Computed values

## NbWMo<sub>2</sub>Si<sub>8</sub> (space group Pmmm, #47)
PBEsol results
mean atomic volume: 13.6 Å³/atom

## YRuCoB<sub>2</sub> (space group I-4m2, #119)
PBEsol results
density of states within about 0.4 eV of the Fermi energy: 0.424 states/eV per atom
maximum phonon frequency at Γ (simulation cell): 713.9 1/cm

## HfScB4 (space group P6/mmm)
WC results
density of states within about 0.2 eV of the Fermi energy: 0.224 states/eV per atom

## MgGeAsP (space group I2<sub>1</sub>2<sub>1</sub>2<sub>1</sub>, #24)
PBEsol results
compression modulus: 63 GPa

## Ca<sub>2</sub>Mn<sub>3</sub>As<sub>2</sub>O<sub>2</sub> (space group I-4m2, #119)
r²SCAN results
lowest zone-center optical phonon frequency (negative if imaginary): 90.96 1/cm

## NbMoVCrC<sub>2</sub> (space group P4mm, #99)
TPSS results
density of states within about 0.4 eV of the Fermi energy: 0.601 states/eV per atom

## Ru<sub>3</sub>Cu<sub>2</sub>Al<sub>5</sub> (space group P4/mmm, #123)
PBEsol results
elastic tensor component C<sub>33</sub>: 259.9 GPa
elastic tensor component C<sub>44</sub>: 112.3 GPa
polycrystalline Poisson's ratio ν (Hill average): 0.271
aggregate compressional wave velocity V<sub>P</sub>: 6.486 km s⁻¹
transverse wave speed c<sub>T</sub> in a polycrystalline solid: 3.636 km s⁻¹
Debye temperature Θ<sub>D</sub> from the average sound velocity: 511.0 K

## HfMo<sub>2</sub>VC<sub>4</sub> (space group I4/mmm, #139), in the HfNb<sub>2</sub>VC<sub>4</sub> lattice
r²SCAN results
density of states within about 0.2 eV of the Fermi energy: 0.559 states/eV per atom

## Co4N (space group Pm-3m), +2.4% biaxial strain in the (001) plane
rVV10 results
mean atomic volume: 10.9 Å³/atom

## Hf<sub>3</sub>Se<sub>2</sub> (space group I4/mmm, #139)
HSE06+D3(BJ) results
elastic tensor component C<sub>33</sub>: 104.6 GPa
elastic tensor component C<sub>44</sub>: 70.15 GPa
polycrystalline Poisson's ratio ν (Hill average): 0.200

## Mg<sub>2</sub>CdP<sub>2</sub> (space group P3m1, #156)
PBEsol results
compression modulus: 66 GPa

## MgZnCd<sub>5</sub>Te<sub>7</sub> (space group Cm, #8), at 4 GPa
PBEsol results
calculated band-gap energy: 1.16 eV

## ScS (space group P63/mmc)
optB88-vdW results
mean atomic volume: 18.0 Å³/atom
experiment: ScS (Fm-3m): volume = 17.23 Å³/atom (diffraction)

## NiAg<sub>4</sub>Al<sub>5</sub> (space group P4/mmm, #123)
PBEsol results
E<sub>f</sub>: -0.17 eV atom⁻¹

## Cs<sub>4</sub>Au<sub>2</sub>PBi (space group Amm2, #38)
PBEsol results
remark: without LO-TO splitting
highest phonon wavenumber at q = 0 (without LO–TO splitting): 308 1/cm

## Ga<sub>4</sub>NP<sub>2</sub>As (space group Cm, #8), +2.4% isotropic strain within the (001) plane
SevenNet-0 (machine-learned potential) results
remark: without LO-TO splitting
highest phonon wavenumber at q = 0 (without LO–TO splitting): 370 1/cm

## Ga<sub>4</sub>CO<sub>4</sub> (space group I-4, #82)
SevenNet-l3i5+D3(BJ) (machine-learned potential) results
compression modulus: 103 GPa

## barium metaniobate (space group C2/m, #12), -2.4% [001] uniaxial strain, lateral dimensions fixed
r²SCAN results
lowest zone-center optical phonon frequency (negative if imaginary): 80.39 1/cm

## YMgPd6 (space group P4/mmm)
SCAN results
remark: doubtful: it includes the strain energy of another functional's geometry
E<sub>f</sub>: -0.69 eV atom⁻¹

## Hf<sub>4</sub>PdAl (space group I422, #97)
rVV10 results
density of states within about 0.2 eV of the Fermi energy: 1.065 states/eV per atom

## ZrNiZnAl (space group P-3m1, #164), in the ZrNiAuAl lattice
r²SCAN results
density of states within about 0.2 eV of the Fermi energy: 0.541 states/eV per atom

## Pb<sub>3</sub>CdTe<sub>3</sub>S (space group Pmmm, #47)
SevenNet-l3i5 (machine-learned potential) results
G<sub>VRH</sub>: 20.45 GPa
aggregate Young's modulus Y (VRH): 52.80 GPa
maximum phonon frequency at Γ (simulation cell): 174.0 1/cm
polycrystalline Poisson's ratio ν (Hill average): 0.291
aggregate compressional wave velocity V<sub>P</sub>: 3.033 km s⁻¹
transverse wave speed c<sub>T</sub> in a polycrystalline solid: 1.647 km s⁻¹

## Pb2GeS2Se (space group I4/mmm)
PBEsol results
G<sub>VRH</sub>: 28.62 GPa
aggregate Young's modulus Y (VRH): 73.80 GPa
elastic tensor component C<sub>11</sub>: 103.2 GPa
elastic tensor component C<sub>12</sub>: 58.45 GPa
elastic tensor component C<sub>13</sub>: 16.53 GPa

## ZrFe<sub>4</sub>Au (space group F-43m, #216), -1% isotropic strain within the (001) plane
EAM (force field) results
mean atomic volume: 13.3 Å³/atom

## SiGe<sub>3</sub> (space group I-42d, #122)
GFN1-xTB (tight binding) results
mean atomic volume: 23.7 Å³/atom

## spinel cadmium indate
LDA results
remark: doubtful: it includes the strain energy of another functional's geometry
E<sub>f</sub>: -1.72 eV atom⁻¹

## TaRhNi2 (space group P4/mmm)
LDA (VWN) results
density of states within about 0.2 eV of the Fermi energy: 0.369 states/eV per atom
average Fermi velocity: 2.481 10⁵ m/s

## PdPtAs<sub>4</sub> (space group P2<sub>1</sub>/c, #14)
PET-OMAD-S (machine-learned potential) results
E<sub>f</sub>: -0.43 eV atom⁻¹

## SrPb<sub>2</sub>SiCl<sub>2</sub> (space group C2/m, #12)
HSE06 results
remark: doubtful: the cell and its end members may not have kept one structure
mixing energy relative to Sr<sub>3</sub>SiCl<sub>2</sub> and Pb<sub>3</sub>SiCl<sub>2</sub> in the Immm structure: -175.0 meV per atom

## CrFeCoGa (space group F-43m, #216), in the CrFeCoSi lattice
r²SCAN results
remark: doubtful: the cells may be in different spin or electronic states, so their differences needn't come from the stated change
total magnetic moment per atom: 1.76 μB/atom
experiment: unstrained CrFeCoGa (cubic quaternary Heusler, LiMgPdSn type, F-43m): saturation moment per atom = 0.5175 μB (8 K, magnetisation isotherm)

## Cu<sub>2</sub>MnSiSe<sub>4</sub> (space group I-42m, #121), +1.6% isotropic strain within the (001) plane
HSE06 results
calculated band-gap energy: 1.74 eV

## CsRbTl<sub>2</sub>Hg<sub>2</sub>S<sub>4</sub> (space group P2, #3)
r²SCAN results
shortest Hg–neighbor distance in the first coordination shell: 2.340 angstrom
longest Hg–neighbour distance in the first coordination sphere: 2.342 angstrom